When CdZn2S2Se (space group P3m1) is calculated with HSE06@PBE, the calculated energy gap is 1.58 eV.

We ran HSE06@PBE on a GaAlO₃(11-20) slab (space group R3c) (7.4 Å film) and found that its calculated energy gap is 3.80 eV. In the lab, GaAlO3 (alloy, R-3c) shows a band gap of 6.45 eV (film, XPS energy-loss onset).

When a SrCaTe₂(110) slab (space group P4/mmm) (12.9 Å film) is calculated with PBEsol+D3(BJ), the specific surface energy is 0.62 J m⁻².

When MoRuN₂ (space group P6₃/mmc) is calculated with r2SCAN+rVV10, the mean density of states in a window of roughly ±0.2 eV centred on E_F is 0.722 states/eV per atom.

We ran GGA-PBE on indium on the tin site (In_Sn) (next to 3 Co and 3 Cu) in CoAuCu₂Sn₄ (space group P3m1) (6.25% In) and found that its a is 4.128 Å, its c-axis lattice parameter is 10.66 Å, its average nearest-neighbor distance at the 6-coordinate dopant site is 2.731 Å and its relative change in volume per atom is 0.100 %.

We ran r²SCAN on a neutral Se vacancy (next to 3 Ta) in TaW2SnSe3S5 (space group P3m1) (48-atom cell, from the pure elements) (remark: doubtful: it includes the strain energy of another functional's geometry) and found that its formation energy E_f is 2.13 eV.

We ran GGA-PBE on Lu₂Si₄TaNbO₁₆ (space group P-4m2) and found that its effective mass of electrons is 2.01 m0.

We ran HSE06@PBE on a corundum-type In₂O₃(0001) slab (space group R-3c) (9.7 Å film) and found that its electron affinity (EA) is 4.90 eV. Experiment gives In2O3 (Ia-3) an electron affinity of 4.45 eV.